Calculated properties

B2PN (Pm); rev-vdW-DF2; hole effective mass mh* harmonically averaged over directions: 1.281 m₀; ΔE relative to the Amm2 configuration: 9.197 meV/atom
Fe3Pd3Pt2Ni2 (Pm); DFT-PBEsol; shortest Fe–neighbor distance in the first coordination shell: 2.412 Å; maximum first-shell bond length around iron: 2.959 Å
YRh2Zn3 (P6/mmm); DFT-PBEsol; bulk modulus B0: 135 GPa
YGaI (P-3m1); r2SCAN+D3(BJ); formation enthalpy: -1.37 eV per atom
AgPtCu2 (P2/c), (001)-plane biaxial strain: +2%, cell clamped out of plane; DFT-PBEsol; N(E) within ~0.2 eV of EF: 0.390 states/eV per atom; strain energy Es: 12.05 meV/atom; mean biaxial stress (tension positive): 6.854 GPa
Hf2Si3N5 (I4/mmm); SevenNet-0 (machine-learned potential); V/N: 10.0 A^3/atom
CSe2 (R-3c), at 1 GPa; DFT (LDA); V/N: 23.6 A^3/atom
MoSi2 (Pnma); DFT-PBEsol; N(E) within ~0.4 eV of EF: 0.112 states/eV per atom
Ba2LaTaO6 (R-3); DFT-PBEsol; V/N: 15.9 A^3/atom
Al4N3P (Amm2); DFT-r2SCAN; V/N: 12.6 A^3/atom
Ni3Te4 (R-3m); DFT-PBEsol; V/N: 19.6 A^3/atom
Fe4IrPd3 (P4/mmm); DFT-HSE06; N(E) within ~0.2 eV of EF: 0.380 states/eV per atom; spin polarization near the Fermi level: -46.34 %; largest atomic spin magnetic moment: 3.591 μB
In4GaSb5 (R-3m); MACE-MPA-0 (machine-learned potential) (remark: without LO-TO splitting); highest phonon wavenumber at q = 0 (without LO–TO splitting): 104 cm-1
TaNbPt3 (P4mm); PET-OMat-S (machine-learned potential); wavenumber of the lowest-lying optical phonon at the Brillouin zone centre (negative if imaginary): 50.24 cm-1
YNi4Cd (F-43m), -0.5% biaxial strain in the (001) plane; PET-OMat-S (machine-learned potential); V/N: 14.4 A^3/atom
α-SnS (Pnma), under biaxial strain of +0.8% in the (001) plane; DFT-r2SCAN; cell parameter a: 11.48 Å; unit-cell parameter b: 3.990 Å; lattice parameter c: 4.490 Å; ρ: 4.870 g cm⁻³; mean NN distance: 2.628 Å; shortest Sn–neighbor distance in the first coordination shell: 2.628 Å; vs observed: SnS (orthorhombic, Pnma): a = 4.329 Å (a, setting, XRD, on the paper's own axes); unstrained SnS (orthorhombic, Pnma): density = 5.08 g/cm³